* rhombohedral ordered Si2.5Ge1.5C (No. 160), P = 6 GPa: HSE volume 16 Å³ per atom
* 2H-copper gallium oxide (No. 194): GGA-PBEsol volume 11 Å³ per atom [measured: CuGaO2 (R-3m): volume = 11.32 Å³/atom (diffraction)]
* Ag2TeI4 (I4/m), +1.6% biaxial strain in the (100) plane: r²SCAN volume 38 Å³ per atom
* orthorhombic ordered Sr3Si0.5Ge0.5O (No. 44), P = 1 GPa: PET-OMAD-S (machine-learned potential) volume 24 Å³ per atom
* trigonal ordered Ga0.5Al0.5As (No. 156), +1% isotropic strain within the (0001) plane: GGA-PBEsol volume 23 Å³ per atom
* rhombohedral Ti3NbC4 (No. 166): HSE12+SOC volume 10 Å³ per atom
* tetragonal Fe2As (diiron arsenide) (No. 129): HSE03 volume 15 Å³ per atom [measured: volume = 13.10 Å³/atom (diffraction)]
* CoPt2Pd (P4/mmm): EAM (force field) volume 14 Å³ per atom